First-principles data

crystal; space group; observed; theory; mean atomic volume [A^3/atom]
trigonal BaPtTeO₆; #149; -; DFT (PBE); 15.9
tetragonal LiHSe; #129; -; r²SCAN+rVV10; 18.2
monoclinic RaCuBS₃; #12; -; DFT (r2SCAN); 24.0
monoclinic CaSnGeO₅; #15; -; DFT (r2SCAN); 12.9
monoclinic BaCrTeSe; #11; -; DFT (PBE); 31.8
(P3N3Br2Cl4)(Br2); Cm; -; r²SCAN+D4; 26.2
hexagonal CsMnVO₄; #173; -; r²SCAN+U; 19.2
rhombohedral MnO; #166; MnO (Fm-3m): volume 10.98 Å³/atom (diffraction); r²SCAN+U; 11.0
rhombohedral CaNiF₆; #148; -; r²SCAN+U; 12.8
K2BiGaF6; P2/m; -; DFT (r2SCAN); 18.7
triclinic S₂O₃F₄; #1; -; r²SCAN+D3; 13.7
triclinic ordered PdTe₀.₅Se₁.₅; #1; -; r²SCAN+rVV10; 23.2
rhombohedral PbCl₃; #148; -; DFT (PBE); 31.4
MnRu; Pm-3m; -; DFT (r2SCAN); 13.4
tetragonal Re₂CuSnSb₄; #121; -; DFT (r2SCAN); 28.5
LaAlSiO5; P31; -; DFT (r2SCAN); 12.9